When rhombohedral In5GaAlAs7 (No. 160) is calculated with DFT (r2SCAN), the V/N is 22 Å³ per atom. When NiIn4Ag (P4/mmm) is calculated with MACE-MPA-0 (machine-learned potential), the V/N is 21 Å³ per atom. We ran BLYP on tetragonal RhIn2 (No. 140) and found that its V/N is 22 Å³ per atom. When tetragonal Al2SSe2 (No. 109) (pressure: 2 GPa) is calculated with DFT (r2SCAN), the V/N is 26 Å³ per atom. We ran DFT (r2SCAN) on tetragonal Ti5Cu4Al (No. 123) and found that its V/N is 14 Å³ per atom. When rhombohedral Y4PdCu2Zn (No. 166) is calculated with BEEF-vdW, the V/N is 22 Å³ per atom. We ran DFT (PBEsol) on tetragonal MnAlSn (No. 129) (FM configuration) and found that its V/N is 17 Å³ per atom. We ran DFT (PBEsol) on D022 VPd3 (No. 139) and found that its V/N is 14 Å³ per atom. Measurements on it find a volume of 14.34 Å³/atom (diffraction). When orthorhombic Mg4SSe2Te (No. 25) (pressure: 2 GPa) is calculated with PET-MAD-S 1.6+D3(BJ) (machine-learned potential), the V/N is 26 Å³ per atom. We ran rMS-RPBEl on cubic In (No. 223) and found that its V/N is 27 Å³ per atom. Measurements on In (I4/mmm) find a volume of 26.02 Å³/atom (diffraction). We ran DFT (r2SCAN) on orthorhombic Ta4Au (No. 69) and found that its V/N is 18 Å³ per atom. When tetragonal TaVPt2 (No. 123) is calculated with DFT (r2SCAN), the V/N is 15 Å³ per atom. We ran hybrid DFT (HSE06) on tetragonal CsIF (No. 139) and found that its V/N is 35 Å³ per atom. We ran DFT (PBEsol) on orthorhombic SnGe2SiO8 (No. 65) (+0.8% axial strain in the [010] direction) and found that its V/N is 10 Å³ per atom. When orthorhombic Ni3AgCuGa3 (No. 25) is calculated with PET-MAD-S 1.6 (machine-learned potential), the V/N is 13 Å³ per atom. When Mn2Rh5Cu (I4/mmm) (at 8 GPa) is calculated with PET-OMat-S (machine-learned potential) (remark: not the ground state), the V/N is 13 Å³ per atom. When CrNi6Al (P4/mmm) is calculated with MACE-MPA-0 (machine-learned potential), the V/N is 11 Å³ per atom. When tetragonal Sn5SSe3Te (No. 107) is calculated with PET-OMAD-S (machine-learned potential), the V/N is 27 Å³ per atom. When tetragonal La2Pd4Al3Si (No. 115) is calculated with rMS-RPBEl, the V/N is 19 Å³ per atom. We ran rev-vdW-DF2 on γ-nitrogen (N) and found that its V/N is 21 Å³ per atom. When monoclinic YMn3Ga9 (No. 12) (+1.5% axial strain in the [001] direction) is calculated with DFT (r2SCAN) (remark: doubtful), the V/N is 16 Å³ per atom. When Cu7PtAu (Imm2) is calculated with DFT (r2SCAN), the V/N is 13 Å³ per atom. When rhombohedral ordered In0.25Ga0.75Se (No. 160) is calculated with r2SCAN+D3(BJ), the V/N is 26 Å³ per atom. We ran DFT (PBEsol) on trigonal CrV2MoN4 (No. 164) (ordered P-3m1 structure with 9% unlike-atom pairs) and found that its V/N is 9 Å³ per atom.